Simulation summary

quartz (silicon dioxide) [P3221] by DFT (PBEsol) => polycrystalline transverse sound velocity 3.917 km s⁻¹, θD from the mean sound velocity 540.6 K; vs experiment: transverse speed of sound = 4.09 km/s (295 K, Voigt-Reuss-Hill average of measured elastic constants), Debye temperature = 572 K (α, calorimetric, from low-temperature specific heat)
Te3SeO12 [P2] by MACE-MPA-0 (machine-learned potential) => polycrystalline transverse sound velocity 2.694 km s⁻¹, θD from the mean sound velocity 379.3 K
ordered Zn0.25Cd0.5Hg0.25S [P-42m] by PET-OMat-S (machine-learned potential) => polycrystalline transverse sound velocity 2.004 km s⁻¹, θD from the mean sound velocity 229.8 K
GaInCu2MgS5 [Cm] by PET-OMat-S (machine-learned potential) => polycrystalline transverse sound velocity 2.581 km s⁻¹, θD from the mean sound velocity 312.5 K
ordered PrMn2Si1.5Ge0.5 [Amm2] by MACE-MPA-0 (machine-learned potential) => polycrystalline transverse sound velocity 3.122 km s⁻¹, θD from the mean sound velocity 397.7 K
In2AgCuS4 [I-4] by PET-OMAD-S (machine-learned potential) => polycrystalline transverse sound velocity 1.844 km s⁻¹, θD from the mean sound velocity 220.4 K
NaHSe (sodium hydroselenide) [P21/m] by DFT (LDA) => polycrystalline transverse sound velocity 1.766 km s⁻¹, θD from the mean sound velocity 226.4 K
ordered Mg1.5Zn0.5SiS4 [R-3m] by PET-OMat-S (machine-learned potential) => polycrystalline transverse sound velocity 3.815 km s⁻¹, θD from the mean sound velocity 474.9 K
TaNbRh4Al6 [I4/mmm] by PET-OMat-S (machine-learned potential) => polycrystalline transverse sound velocity 3.285 km s⁻¹, θD from the mean sound velocity 445.7 K
Al2Ga3InSb6 [Pmm2] by DFT (PBEsol) => polycrystalline transverse sound velocity 2.340 km s⁻¹, θD from the mean sound velocity 250.0 K
InAlCdGeSbAs3 [P1] by DFT (PBEsol) => polycrystalline transverse sound velocity 2.307 km s⁻¹, θD from the mean sound velocity 256.9 K
ordered AuSI0.25Br0.75 [P1] by rVV10 => polycrystalline transverse sound velocity 1.379 km s⁻¹, θD from the mean sound velocity 153.6 K
RbTaSI2Cl2 [C2] by DFT (PBEsol) => polycrystalline transverse sound velocity 1.113 km s⁻¹, θD from the mean sound velocity 112.9 K
Sr2Ga2Al2TeS7 [Cm] by DFT (PBEsol) => polycrystalline transverse sound velocity 2.401 km s⁻¹, θD from the mean sound velocity 275.7 K
SnZnCu2Se2S2 [Pmn21] by DFT (PBEsol) => polycrystalline transverse sound velocity 2.280 km s⁻¹, θD from the mean sound velocity 276.1 K
AlBiCu2OSe3 [P1] by DFT (PBEsol) (remark: doubtful: it relaxed to a cell whose proportions differ from the given one's by over 8%) => polycrystalline transverse sound velocity 1.894 km s⁻¹, θD from the mean sound velocity 233.8 K
Cu3Co4Ti [I4/mmm] by DFT (r2SCAN) (remark: doubtful) => polycrystalline transverse sound velocity 2.957 km s⁻¹, θD from the mean sound velocity 433.5 K
LaAgTe2 [P212121] by DFT (PBEsol) => polycrystalline transverse sound velocity 1.624 km s⁻¹, θD from the mean sound velocity 171.8 K
NiBaSO [Cmcm] by DFT (r2SCAN) => polycrystalline transverse sound velocity 2.550 km s⁻¹, θD from the mean sound velocity 320.1 K
Ag2Rb3I5 [Immm] by DFT (PBEsol) => polycrystalline transverse sound velocity 1.172 km s⁻¹, θD from the mean sound velocity 116.3 K
PbSnSSe [Cm] by MACE-MPA-0 (machine-learned potential) => polycrystalline transverse sound velocity 1.495 km s⁻¹, θD from the mean sound velocity 164.6 K
W2YLaN6 [Amm2] by DFT (PBEsol) => polycrystalline transverse sound velocity 2.876 km s⁻¹, θD from the mean sound velocity 395.6 K
Cs3La3S3Te2Se [Cm] by DFT (PBEsol) => polycrystalline transverse sound velocity 1.927 km s⁻¹, θD from the mean sound velocity 194.8 K
BAl3P3As [P3m1] by DFT (PBEsol) => polycrystalline transverse sound velocity 4.019 km s⁻¹, θD from the mean sound velocity 501.6 K
MgCsRbBr3Cl [Imm2] by DFT (PBEsol) => polycrystalline transverse sound velocity 1.492 km s⁻¹, θD from the mean sound velocity 154.8 K
ordered Ta0.5Nb0.5Si0.5Ge0.5 [Pmm2] by hybrid DFT (HSE06) => polycrystalline transverse sound velocity 2.662 km s⁻¹, θD from the mean sound velocity 351.0 K
V3TiO6 [R3] by PET-OMat-S (machine-learned potential) => polycrystalline transverse sound velocity 3.849 km s⁻¹, θD from the mean sound velocity 581.8 K
CuYSe2 [P2/m] by DFT (PBEsol) => polycrystalline transverse sound velocity 2.288 km s⁻¹, θD from the mean sound velocity 270.6 K
Ni4Pt4Fe [I4/mmm] by DFT (r2SCAN) => polycrystalline transverse sound velocity 2.592 km s⁻¹, θD from the mean sound velocity 367.1 K
VTaLa2O8 [I-4m2] by PET-OMAD-S (machine-learned potential) => polycrystalline transverse sound velocity 2.641 km s⁻¹, θD from the mean sound velocity 349.8 K
Ti2SO2 [C2] by DFT (PBEsol) => polycrystalline transverse sound velocity 3.985 km s⁻¹, θD from the mean sound velocity 569.3 K
MgHgTe2 [Pmn21] by DFT (LDA) => polycrystalline transverse sound velocity 1.387 km s⁻¹, θD from the mean sound velocity 144.9 K